Crystal & Space group & Method & Result & experiment \\
\hline
chalcopyrite zinc germanium diphosphide & - & BLYP & shear modulus (isotropic average) 46.2 GPa; orientation-averaged Young's modulus 111 GPa; orientation-averaged Poisson's ratio 0.201; elastic stiffness coefficient c$_{11}$ 106 GPa; elastic stiffness coefficient c$_{12}$ 39.0 GPa; elastic stiffness coefficient c$_{13}$ 40.3 GPa & - \\
Na2O & Fm-3m & optB86b-vdW & heat of formation -1.33 eV atom⁻¹ & formation enthalpy -414.22 kJ/mol (298.15 K) \\
filled skutterudite Fe$_{4}$CeP$_{12}$ & Im$\bar{3}$ & GGA-PBEsol & Ce spin moment 0.00 Bohr magnetons & - \\
cotunnite-type barium dihydride & - & rVV10 & a-axis lattice constant 6.791 Å; unit cell dimension b 4.134 Å; c-axis lattice parameter 7.853 Å & a = 6.782, b = 4.16, c = 7.843 Å (orthorhombic cotunnite-type, 298 K, Pnma setting, neutron powder diffraction, on the paper's own axes) \\